Ga2PAs (space group P3m1, #156), indium substitutional on gallium (In_{Ga}) (site 1 of 6), substitution level 1/18
functional: DFT (PBEsol)
ΔE_sub: 0.51 eV

Zr3CuPd3Si2 (space group P-62m)
functional: SevenNet-l3i5 (machine-learned potential)
K_0: 149 GPa

Ga4AlScY2N8 (space group C2/m, #12)
functional: rev-vdW-DF2
harmonic mean of the directional hole effective masses: 0.591 m_e

HfMg2SiO6 (space group R3, #146), neutral magnesium antisite on the silicon site (Mg_{Si}), calculated in a cell of 40 atoms
functional: DFT (PBEsol)
calculated largest eigenvalue gap in the neighborhood of the Fermi level: 4.888 eV
calculated electronic gap between occupied and empty levels: 0.000 eV

GdN (space group Fm-3m), (001) surface, 9.8 Å film
functional: DFT (PBEsol)
remark: doubtful: it includes the strain energy of another functional's geometry
surface energy: 0.97 J m-2

Al2GaLa2As (space group Imm2, #44), neutral lanthanum antisite on the gallium site (La_{Ga}), 30-atom cell, chemical potentials of the pure elements
functional: DFT (PBE)
remark: doubtful: it includes the strain energy of another functional's geometry
defect formation enthalpy ΔH_f: 4.10 eV

Bi4Sb2Te9 (space group Cm, #8), freestanding sheet, 2-layer-thick film
functional: PBE+D3(BJ)
calculated lowest direct bandgap: 0.530 eV

zirconium germanate(001) surface (space group I4_1/a, #88), 7.9 Å thick
functional: DFT (PBEsol)
calculated lowest direct bandgap: 3.835 eV

tin ditelluride (space group I4_1/amd, #141), neutral tellurium monovacancy (V_{Te}), supercell size: 24 atoms, chemical potential limit: Te-rich
functional: r²SCAN+rVV10
remark: doubtful: it includes the strain energy of another functional's geometry
defect formation enthalpy ΔH_f: 0.50 eV

Sn2Hf2TeS3Se4, freestanding sheet
functional: WC
remark: doubtful
CBM depth below vacuum: 5.91 eV

hafnium monosilicide (space group P6_3/mmc, #194)
functional: r2SCAN meta-GGA
density of states N(E) averaged over approximately E_F ± 0.2 eV: 0.267 states/eV per atom

La, (0001) film, about 9 Å thick, with Y for the outermost La
functional: PBE+SOC
work function φ: 3.30 eV

rutile hafnium oxide(001) surface, 14.6 Å thick
functional: HSE06@PBE
calculated lowest direct bandgap: 5.205 eV
expt.: bulk HfO2 (monoclinic, P21/c): smallest direct gap = 5.61 eV (powder, 300 K, diffuse reflectance)

hafnium titanate(100) surface (space group P2_1, #4), 14.8 Å thick
functional: DFT (PBE)
mean nearest-neighbour (NN) spacing: 1.965 angstrom
vertical distance between the film's topmost and bottommost nuclei: 14.12 angstrom
shortest interatomic contact: 1.786 angstrom

L12 PdAu3 (space group Pm-3m)
functional: rev-vdW-DF2
cell volume per atom: 16.8 Å^3/atom

AlAg(11-20) surface (space group P-6m2, #187), 4.4 Å thick
functional: MACE-MPA-0 (machine-learned potential)
surface energy: 0.84 J m-2

MgO (space group Fm-3m), (110) surface, 7.4 Å film
functional: LAK
ionization potential (IP): 4.89 eV
expt.: MgO (Fm-3m): ionisation energy = 6.7 eV (MIES)

Ge2Si (space group P3m1, #156), antimony substitutional on silicon (Sb_{Si}) (site 3 of 4), substitution level 1/12
functional: r2SCAN meta-GGA
remark: doubtful: it includes the strain energy of another functional's geometry
ΔE_sub: 1.07 eV

MoWN2 (space group Cm, #8)
functional: optB88-vdW
density of states N(E) averaged over approximately E_F ± 0.4 eV: 0.461 states/eV per atom

Zn2NiMn(110) surface (space group P4/mmm, #123), 7.4 Å thick
functional: DFT-LDA
surface energy: 2.05 J m-2

w-aluminum nitride(11-20) surface, 4.7 Å thick
functional: DFT (PBEsol)
CBM depth below vacuum: 3.37 eV
expt.: AlN (P63mc): electron affinity = 1.9 eV

AsPS3 (space group P2_1/c, #14), neutral phosphorus antisite on the sulfur site (P_{S}) (site 2 of 3), calculated in a cell of 40 atoms
functional: PBE+D3(BJ)
average outward breathing displacement of the defect's nearest neighbours: -0.086 angstrom
maximum host-atom displacement: 0.169 angstrom

CaFCl(11-20) surface (space group P6_3/mmc, #194), 3.9 Å thick
functional: r²SCAN+rVV10
surface energy: 0.53 J m-2

Sn4Cu3Au(10-10) surface (space group P-3m1, #164), 7.2 Å thick
functional: DFT (PBEsol)
work function φ: 4.28 eV